Computed values

CaN2 [I4/mmm], boron-for-nitrogen substitution (BN), 1 in every 16 substituted | GGA-PBE | electronic density of states near the Fermi level (within about 0.4 eV): 0.459 states/eV per atom
TiRuO4 [I41md] | r²SCAN | electronic density of states near the Fermi level (within about 0.4 eV): 0.424 states/eV per atom
Ga2InN3 [P-3m1], (10-10)-oriented surface, t_film = 10.7 Å | PET-MAD-S 1.6 (machine-learned potential) | surface energy γ: 1.60 J/m^2
ordered Sn0.75Ge0.25Se [Cm], 2D sheet, 2 monolayers | HSE06 (remark: doubtful) | CBM depth below vacuum: 3.42 eV
R8 Ge, (11-20)-oriented surface, H-terminated 17.5 Å slab | GGA-PBE (remark: doubtful) | work function: 4.22 eV
ordered Cs0.5KRb0.5NO8Br [C222] | GGA-PBE (remark: doubtful) | formation energy from the elements: -0.29 eV/atom
NiCoAl [F-43m], (110)-oriented surface, t_film = 3.9 Å | GGA-PBE | net magnetic moment μ: 0.58 μB per atom
Mo2RuIrO8 [P2/m] | GGA-PBEsol | formation energy from the elements: -1.51 eV/atom
TaMo2 [Fmmm] | r²SCAN | formation energy from the elements: -0.09 eV/atom
SrAg2 [Imma], neutral Ag vacancy, 24-atom cell | GGA-PBEsol | mean outward displacement of first-shell atoms from the defect site: 0.000 Å | largest displacement magnitude among host-lattice atoms: 0.105 Å
ordered GeS0.5Te0.5 [Cm], (010)-oriented surface, t_film = 8.0 Å | TPSS | VBM depth below vacuum: 4.82 eV
thortveitite-type In2Si2O7 | GGA-PBE | a: 6.712 Å | b-axis length: 8.729 Å | c lattice constant: 4.759 Å; vs experimental value: a = 6.626, b = 8.604, c = 4.707 Å (single crystal, 300 K, single-crystal X-ray diffraction, on the paper's own axes)
InGaAlP3 [Cm], (010)-oriented surface, t_film = 3.9 Å | r²SCAN | surface energy γ: 0.69 J/m^2
ordered Ge0.375Si0.625 [Cm], neutral antisite germanium on the silicon sublattice (GeSi) (site 2 of 5), 32-site supercell | GGA-PBEsol | mean outward displacement of first-shell atoms from the defect site: 0.040 Å | largest displacement magnitude among host-lattice atoms: 0.040 Å
FeCo2Pt3 [C2/m] | PET-OMat-S (machine-learned potential) | isotropic shear modulus μ (Hill approximation): 95.01 GPa | VRH Young's modulus: 233.5 GPa | ν (Hill average): 0.229 | polycrystalline longitudinal sound velocity: 4.191 km s⁻¹ | transverse sound velocity vt of the polycrystalline aggregate: 2.486 km s⁻¹ | Debye temperature ΘD from the average sound velocity: 342.9 K
Hg3BiSbS2Cl8 [Cm] | SevenNet-l3i5+D3(BJ) (machine-learned potential) | formation energy from the elements: -0.81 eV/atom